At the HSE06+D3 level, Al2 Bi1 In3 Sb4 (R3m, rhombohedral) shows a computed band gap E_g of 0.78 eV.
At the DFT-HSE06 level, Ga2Si2O7 (C2/c) shows a computed band gap E_g of 5.98 eV.
According to DFT-r2SCAN, RbLiScIn3Te6 (R3m) has a computed band gap E_g of 0.00 eV.
At the DFT-HSE06 level, Ag2 Ba3 Dy2 O5 Te2 (Cmcm, orthorhombic) (remark: 4f levels left out) shows a computed band gap E_g of 2.64 eV.
At the DFT-r2SCAN level, Cs3SrBiZrTe3 (P-1) shows a computed band gap E_g of 1.52 eV.
According to DFT-HSE06, Al1 Se2 Tl1 (I4/mcm, tetragonal) has a computed band gap E_g of 0.98 eV.
According to DFT-HSE06, Fe1 Ta1 Te3 (P2₁/m, monoclinic) has a computed band gap E_g of 0.28 eV.
According to DFT-HSE06, Mg9Si5 (P63/m) has a computed band gap E_g of 0.17 eV.
At the DFT-HSE06 level, monazite-type CaSO4 (P21/c) shows a computed band gap E_g of 8.36 eV.
At the DFT-HSE06 level, Ca₃Sb₂ (calcium antimonide) (Pnma, orthorhombic) shows a computed band gap E_g of 1.24 eV.
At the DFT-r2SCAN level, B4 Be3 Li1 N1 (P6̄m2, hexagonal) shows a computed band gap E_g of 0.00 eV.
At the r2SCAN+rVV10 level, As7 Ge7 P24 (P1̄, triclinic) shows a computed band gap E_g of 0.25 eV.
According to DFT-HSE06, Br2 Ca2 F1 H1 (P4̄m2, tetragonal) has a computed band gap E_g of 5.39 eV.
According to r2SCAN+U, Na3MgFe2(PO4)3 (C2/c) has a computed band gap E_g of 3.30 eV.
According to DFT-HSE06, B16 Mg4 Os1 Ru3 (Pm, monoclinic) has a computed band gap E_g of 0.00 eV.
At the an optimally tuned hybrid level, SiPO3N (P1) shows a computed band gap E_g of 8.90 eV.
According to PBE0, Cs2 O4 Rb1 Ta1 (R3̄, rhombohedral) has a computed band gap E_g of 5.56 eV.
According to DFT-HSE06, γ-magnesium orthosilicate has a computed band gap E_g of 6.98 eV. In experiments on Mg2SiO4 (forsterite, Pnma), the band gap is 8.4 eV (single crystal).
According to DFT-HSE06, In1 O4 W1 (C2/m, monoclinic) has a computed band gap E_g of 1.85 eV.
According to r2SCAN+rVV10, Ba3 Bi1 N1 (R3̄m, rhombohedral) has a computed band gap E_g of 1.01 eV.
At the DFT-HSE06 level, LiBe2AlGe4S8Cl8 (P1) shows a computed band gap E_g of 4.00 eV.
At the DFT-HSE06 level, PdO2 (Fd-3m) shows a computed band gap E_g of 3.20 eV.
According to G0W0 with spin-orbit coupling, Ga2 Ge1 N4 Zn1 (Cmc2₁, orthorhombic) has a computed band gap E_g of 3.11 eV. Measurements on Ga2 Ge1 N4 Zn1 (alloy, P63mc) find a band gap of 3.02 eV.
At the an optimally tuned hybrid with spin-orbit coupling level, Al1 Ga1 N3 Sc1 (Cc, monoclinic) shows a computed band gap E_g of 4.87 eV.